First-principles data

an optimally tuned hybrid with spin-orbit coupling gives Li<sub>3</sub>BaCaPN<sub>4</sub> [P-1] a calculated band gap of 3.92 eV.

r2SCAN gives Ba<sub>5</sub>SrMg<sub>2</sub>Si<sub>4</sub>O<sub>16</sub>(0001) [P3m1] (another cut of the same face) (remark: may be polar) a surface energy of 1.90 J/m2.

r2SCAN gives Fe<sub>28</sub>Ga<sub>5</sub>Te<sub>8</sub> [P4/m] a shear modulus of 29 GPa and a Young's modulus of 73 GPa.

r2SCAN predicts that KZr<sub>3</sub>O<sub>2</sub>N<sub>2</sub> [P6<sub>3</sub>mc] has a formation energy of -2.30 eV/atom.

r2SCAN predicts that the (010) surface of La2Pt [Pnma] has a work function of 2.78 eV.

RPA, on RPBE's structures predicts that the (010) surface of Mg4HfPd4Al [Cmmm] (sites: 2) has an adsorption energy of H in the RPA of -0.06 eV.

r2SCAN predicts that a neutral Ga vacancy in Li3Ga3As4O12 [P21212] (Ga-rich) has a formation energy of 6.39 eV.

r2SCAN gives BaSrTaNbO<sub>7</sub> [Cm] a density of 6.39 g/cm³, an energy above competing phases of -1 meV/atom and a cohesive energy of 6.73 eV/atom.

r2SCAN+rVV10 predicts that gallium(III) sulfide (Ga<sub>2</sub>S<sub>3</sub>) [Cmc2<sub>1</sub>] has a bulk modulus of 27 GPa. When Ga2S3 (Cc) is measured, the bulk modulus is 47 GPa (powder, high-pressure X-ray diffraction).

r2SCAN predicts that H<sub>i</sub> in CoNiGa<sub>2</sub> [Fm-3m] has a binding energy of one added H atom of -1.15 eV, a volume that one added H atom takes up of 3.6 Å³ and a change of the cell's net moment with one H atom added of 0.28 μB.

r2SCAN predicts that Fe<sub>8</sub>Pt [I4/mmm] has a magnetic moment of 2.49 μB/atom.

r2SCAN predicts that TlSbO<sub>3</sub> [P-31c] has a magnetic moment of 0.00 μB/atom.

r2SCAN+rVV10 predicts that MgAl<sub>2</sub>GeSb<sub>4</sub>(103) [I-42m] has a surface energy of 0.72 J/m2.

r2SCAN+rVV10 predicts that indium monotelluride (InTe) [P6<sub>3</sub>/mmc] has a bulk modulus of 23 GPa. In the lab, InTe (I4/mcm) shows a bulk modulus of 28.7 GPa (high-pressure diffraction).

HSE06 predicts that KLi2P [Pmmn] has a calculated least direct gap of 1.69 eV, a density of 1.61 g/cm³ and an energy above competing phases of -14 meV/atom.

r2SCAN gives BaAl<sub>4</sub> [Imma] a density of 3.43 g/cm³, an energy above competing phases of 216 meV/atom, a cohesive energy of 3.35 eV/atom and a states at Fermi level of 0.39 per eV per atom. Measurements on BaAl4 (I4/mmm) find a density of 3.54 g/cm³ (X-ray density).

r2SCAN+rVV10 predicts that orthorhombic Ca<sub>3</sub>AsN has a shear modulus of 50 GPa and a Young's modulus of 121 GPa.

r2SCAN gives Ho<sub>4</sub>Si<sub>3</sub>B<sub>8</sub> [P2<sub>1</sub>] (treated as non-magnetic) a density of 6.96 g/cm³ and a states at Fermi level of 0.237 per eV per atom.

r2SCAN predicts that Y<sub>2</sub>GeSi(20-1) [P2<sub>1</sub>/m] has a work function of 3.05 eV.

r2SCAN gives MgHg<sub>2</sub>CdGe<sub>2</sub>Si<sub>2</sub>P<sub>8</sub> [P-4] a formation energy of -0.21 eV/atom.

r2SCAN gives PdPt<sub>2</sub>Au<sub>2</sub> [C2/m] a volume of 16.1 Å³/atom.

r2SCAN+rVV10 gives Cs<sub>3</sub>Ga<sub>2</sub>AlTe<sub>6</sub> [I4/mcm] a bulk modulus of 21 GPa.

r2SCAN gives He<sub>i</sub> in Y<sub>5</sub>Ni<sub>10</sub>Al<sub>2</sub> [Cm] a change of the cell's net moment with one He atom added of 0.00 μB.

r2SCANh gives PdGa<sub>20</sub>Sn<sub>4</sub>O<sub>40</sub> [C2/m] a magnetic moment of 0.00 μB/atom.